Simulation summary

Compound	Symmetry	Case	Method	Remark	Result	observed
Ca7MgSeSTe6	Pm	-	HSE06	-	calculated band gap 3.07 eV	-
tetragonal InScN<sub>2</sub>	I-42d	-	PBEsol	-	bulk modulus 142 GPa	-
trigonal Ba<sub>2</sub>Zn<sub>3</sub>	P-3m1	-	rSCAN	doubtful: it includes the strain energy of another functional's geometry	energy of formation -0.17 eV/atom	-
tetragonal HfTaC<sub>2</sub>	P4/mmm	-	LDA	-	density of states within about 0.2 eV of the Fermi level 0.263 states/eV per atom; mean Fermi velocity 8.023 10⁵ m/s	-
CaNi4O8	R-3m	-1.5% uniaxial strain along [0001], other dimensions held	r2SCAN	-	mean distance to the nearest neighbour 1.916 Å; shortest distance from Ca to its first shell of neighbours 2.338 Å; longest distance from Ca to its first shell of neighbours 2.338 Å	-
orthorhombic La<sub>2</sub>Ni<sub>3</sub>PdAs<sub>4</sub>	C222	-	PET-OMat-S (machine-learned potential)	doubtful: the cell and its end members may not have kept one structure	energy of mixing from LaNi2As2 and LaPd2As2 in the I4/mmm structure 14.89 meV/atom	-
InAl4Sb5	I-4	-	r2SCAN	-	density 4.519 g/cm³; mean distance to the nearest neighbour 2.692 Å; lattice constant a 9.884 Å; lattice constant c 6.256 Å; mean distance from the Sb site to its 4 nearest neighbours 2.709 Å	-
monoclinic Cd<sub>4</sub>MgZnSe<sub>5</sub>Te	Cm	-	PET-OMat-S (machine-learned potential)	-	energy of formation -0.68 eV/atom	-
V2S3	R-3c	at 6 GPa	PBEsol	-	lowest optical phonon at the zone centre (negative if imaginary) 151.8 cm⁻¹	-
CdZn3SeTe3	Pmm2	-	PBEsol	without LO-TO splitting	top optical phonon 202 cm-1	-
orthorhombic Rh<sub>2</sub>PtCu<sub>2</sub>Al<sub>3</sub>	Cmm2	-	HSE12s	-	volume 13.4 Å³/atom	-
rhombohedral Cu<sub>2</sub>STe	R3m	-	mBEEF	-	volume 20.6 Å³/atom	-
orthorhombic BaCaZnTe<sub>3</sub>	Cmcm	+4.5% shear strain between [001] and [100]	DD-PBE0	-	calculated smallest direct gap 2.434 eV	-
ZrNbAs2	P63mc	-	PBEsol	-	density of states within about 0.2 eV of the Fermi level 0.527 states/eV per atom; shear modulus (Hill average) 68.50 GPa; Young's modulus (Hill average) 177.4 GPa; elastic constant C11 194.8 GPa; elastic constant C12 101.1 GPa; elastic constant C13 124.6 GPa	-
orthorhombic Zr<sub>2</sub>Ta<sub>3</sub>Al	Cmmm	-	r2SCAN	-	density of states within about 0.4 eV of the Fermi level 1.108 states/eV per atom; highest zone-centre vibration of the computed cell 312.4 cm⁻¹	-
SnPtS2Se2	C2/m	-1.6% uniaxial strain along [001]	r²SCAN+D3(BJ)	without LO-TO splitting	top optical phonon 334 cm-1	-
SrCaPBr	R3m	on the lattice of SrCaAsBr	DSH	-	calculated band gap 2.91 eV	-
tetragonal Cu<sub>2</sub>InAlSe<sub>4</sub>	I-4	-	LDA	-	volume 22.2 Å³/atom	-
tetragonal Li<sub>2</sub>MgCdAs<sub>2</sub>	P-4m2	-	PET-MAD-S 1.6+D3(BJ) (machine-learned potential)	-	lowest optical phonon at the zone centre (negative if imaginary) 91.88 cm⁻¹; mean lattice thermal conductivity at 300 K 4.755 W/(m K); lattice thermal conductivity across the c axis at 300 K 5.353 W/(m K); lattice thermal conductivity along the c axis at 300 K 3.559 W/(m K); mean lattice thermal conductivity at 300 K with a single isotope of each element 4.861 W/(m K)	-
ZrPd2O6	P-31m	-0.5% uniaxial strain along [1-100]	r2SCAN	-	energy relative to the unstrained cell 0.191 meV/atom; uniaxial stress, positive in tension -1.082 GPa	-
hexagonal ScCu<sub>2</sub>In<sub>3</sub>	P6/mmm	-	r2SCAN	without LO-TO splitting	top optical phonon 248 cm-1	-
rhombohedral ZrSe<sub>2</sub>	R-3m	-	r²SCAN+rVV10	-	calculated band gap 0.68 eV	ZrSe2 (P-3m1): band gap = 1.12 eV (single crystal, optical absorption)
orthorhombic GeSiO<sub>4</sub>	Cmmm	-2% biaxial strain in the (001) plane	WC	-	calculated band gap 3.45 eV	-
trigonal W<sub>4</sub>S<sub>5</sub>Se<sub>3</sub>	P3m1	at 1.5 GPa	r²SCAN+D3(BJ)	-	lattice constant a 3.201 Å; lattice constant c 24.80 Å; density 8.547 g/cm³; mean distance to the nearest neighbour 2.442 Å; shortest distance from Se to its first shell of neighbours 2.508 Å; longest distance from Se to its first shell of neighbours 2.514 Å	-
trigonal Ca<sub>2</sub>Ga<sub>2</sub>Se<sub>5</sub>	P-3m1	-	M06-SX	-	calculated smallest direct gap 1.177 eV	-
rhombohedral LaOH	R-3m	on the lattice of AcOH	RS-DDH	-	calculated smallest direct gap 5.261 eV	-
vacancy-ordered double perovskite Cs<sub>2</sub>HfCl<sub>6</sub>	-	-	HSE06+BSE	-	binding energy of the lowest direct exciton 1.910 eV; energy of the lowest bright exciton 4.108 eV; refractive index at 589 nm with excitons 1.868	-
monoclinic Ca<sub>9</sub>Te<sub>2</sub>Se	C2/m	-	PBEsol	-	energy of formation -0.77 eV/atom	-
monoclinic Ba<sub>2</sub>CdB<sub>2</sub>O<sub>6</sub>	C2/m	+2% uniaxial strain along [010]	PBEsol	-	lowest optical phonon at the zone centre (negative if imaginary) 83.21 cm⁻¹; mean electronic relative permittivity 3.676; long-wavelength refractive index (mean over directions) 1.917	-
BaPt2As	I-42d	-3% uniaxial strain along [110]	optB88-vdW	-	energy relative to the unstrained cell 2.581 meV/atom; uniaxial stress, positive in tension -0.966 GPa	-
MnRhTe	F-43m	-	MACE-MPA-0 (machine-learned potential)	-	lowest optical phonon at the zone centre (negative if imaginary) 167.4 cm⁻¹	-
cubic LaYPtPd	F-43m	-	rVV10	-	density of states within about 0.2 eV of the Fermi level 0.713 states/eV per atom; mean Fermi velocity 5.561 10⁵ m/s	-